DFT results

GaPd₃Y₄ (Pmm2) / r²SCAN / volume-specific absorption cross-section σ_abs/V of a small sphere in H₂O (400–700 nm) 24 μm²/μm³ / volume-specific absorption cross-section σ_abs/V of a small sphere in H₂O (700–1350 nm) 5.9 μm²/μm³
Fe₃H₆O₁₄RbSe₂ (R3̄m) / r2SCAN+U / mean atomic volume 11.0 A^3/atom; vs experiment: volume = 10.84 Å³/atom (100 K, diffraction)
CaCl₂F₂Sr (P4/nmm) / HSE / calculated band gap 6.95 eV
Cs₃F₈Mo (I4̄2m) / HSE / calculated band gap 3.66 eV
Cu₂PtZn (Pmmn) / r²SCAN / optical reflectivity R at 450 nm 56 % / optical reflectivity R at 550 nm 63 % / optical reflectivity R at 633 nm 64 % / optical reflectivity R at 650 nm 64 %
Ca₃Cu₂Ni₂Sb₄ (P3̄m1) / r²SCAN / resistivity–mean free path product along the worst axis 364 ×10⁻¹⁶ Ω m²
Ni₈Pt (I4/mmm) / r²SCAN / elastic stiffness C11 386 GPa / elastic stiffness C12 108 GPa / elastic stiffness C13 179 GPa / elastic stiffness C33 315 GPa / elastic stiffness C44 137 GPa / elastic stiffness C66 68.2 GPa
Co₅Ge₃ (C2/c) / r²SCAN / formation energy per atom 0.00 eV/atom